LDA gives ScGaAlInO₆ (R3, no. 146) a theoretical Eg (direct) of 3.317 eV.
PBE predicts that beta-silver bismuth diselenide has a lattice parameter a of 4.198 Å, a c lattice constant of 19.86 Å, a crystallographic density Dx of 7.807 g/cm^3 and an average nearest-neighbor distance ⟨dNN⟩ of 2.911 Å. In the lab, it shows a = 4.165, c = 19.793 Å (diffraction). In the lab, AgBiSe2 (P-3m1) shows a density of 7.95 g/cm³ (300 K, X-ray density).
PBEsol predicts that Pb₂HfTiO₆ (Fm3̄m, no. 225) ([110] axis strained uniaxially by +1.2%) (remark: doubtful) has a CBM effective mass of 0.77 mₑ.
PBEsol gives NbNiCo₂ (P4/mmm, no. 123) a crystallographic density Dx of 9.613 g/cm^3, an average nearest-neighbor distance ⟨dNN⟩ of 2.528 Å, a lattice parameter a of 3.643 Å, a c lattice constant of 3.507 Å and a mean distance d_avg of the 12 nearest atoms from the Ni site of 2.544 Å.
PBEsol0 gives ordered SnS₁.₄Se₀.₆ (P3m1, no. 156) (P3m1 ordered phase, 30% dissimilar pairs) a theoretical Eg (direct) of 2.490 eV.
PBE predicts that PtNi₃Si₄ (Pmc2₁, no. 26) ([100] axis strained uniaxially by -1%) (remark: doubtful) has a total energy per atom referenced to zero strain of 0.538 meV per atom.
PBE predicts that SrAl₂HfO₆ (I4̄2m, no. 121) has a CBM effective mass of 1.16 mₑ.
LDA gives Hf₂CN (C2/m, no. 12) (R3̄m configuration) (remark: doubtful: it includes the strain energy of another functional's geometry) an energy difference ΔE with respect to the C2/m ordered configuration of -6.648 meV per atom.
PET-OMat-S (machine-learned potential) predicts that Hf₄Zr₃C₃N₄ (I4mm, no. 107) has an E_f of -1.50 eV per atom.
MACE-MPA-0 (machine-learned potential) gives AuAlO₂ (P4/mmm, no. 123) (remark: doubtful: it includes the strain energy of another functional's geometry) an E_f of -1.19 eV per atom.
PBE gives Sc₅N₄P (C2/m, no. 12) ([010] axis strained uniaxially by -0.5%) a lattice parameter a of 10.95 Å, a b of 3.225 Å, a c lattice constant of 8.398 Å, a crystallographic density Dx of 3.984 g/cm^3, an average nearest-neighbor distance ⟨dNN⟩ of 2.238 Å and a distance from phosphorus to the closest atom in its first coordination shell of 2.546 Å.
GW (G₀W₀@PBE) gives Mg₂ZnO₃ (P3̄m1, no. 164) ([0001] axis strained uniaxially by -3%) a theoretical Eg (direct) of 5.350 eV.
LAK gives Ga₂BAs₃ (P3m1, no. 156) (ε_biax = +3.6% in the (101̄0) plane, all other strains zero) (remark: doubtful: the gap is so narrow that the bands may be crossed or inverted) a theoretical band gap of 0.14 eV.
GW (G₀W₀@PBE) gives Ga2AlPAs2 (P3m1) (+1.5% biaxial strain in the (11-20) plane) a theoretical band gap of 1.29 eV.
r2SCAN+D3(BJ) gives HgZn₃S₂Se₂ (P3m1, no. 156) a min. optical phonon freq. at Γ (imag. as negative) of 26.63 cm-1.
r2SCAN predicts that B2 CoFe (Pm3̄m, no. 221) has an E_f of -0.23 eV per atom.
r2SCAN predicts that ordered Ga₀.₅Al₀.₅N (P3m1, no. 156) (remark: doubtful: it includes the strain energy of another functional's geometry) has an E_f of -1.10 eV per atom.
SevenNet-l3i5 (machine-learned potential) predicts that Co3Pt (Pm-3m) (at 15 GPa) has a mean atomic volume of 11.4 Å^3/atom.
PBE predicts that an atomically thin sheet of arsenious sulfide (As₂S₃) has a theoretical Eg (direct) of 2.233 eV.
rVV10 predicts that an atomically thin sheet of SnBi₂Se₂Te₂ (remark: doubtful) has an E_vac − E_CBM of 4.68 eV.
PET-OMat-S (machine-learned potential) predicts that BaY₂MnO₅ (Immm, no. 71) ([100] axis strained uniaxially by +1.6%) has a total energy per atom referenced to zero strain of 1.936 meV per atom and a stress along the uniaxial loading direction (positive for tension) of 2.550 GPa.
r2SCAN predicts that HfTaNb4N6 (Pm) (-1.2% uniaxial strain along [010]) has a mean atomic volume of 10.7 Å^3/atom.
PBEsol gives vanadium(II) selenide (VSe) (Fm3̄m, no. 225) (R3̄m before relaxation) (remark: not the ground state) a density of states N(E) averaged over approximately EF ± 0.2 eV of 1.500 states/eV per atom, a mean Fermi velocity ⟨vF⟩ of 2.019 10⁵ m/s, a spin polarization ratio near the Fermi energy of 83.37 %, a max. atomic spin moment ms of 2.347 Bohr magnetons and an energy difference ΔE vs. the rock salt (B1) structure of -0.35 meV per atom.
HSE06@PBE gives Hf₂ZrS₆ (P3̄m1, no. 164) ([112̄0], [11̄00] shear strain component = +1.5%) a theoretical Eg (direct) of 2.531 eV.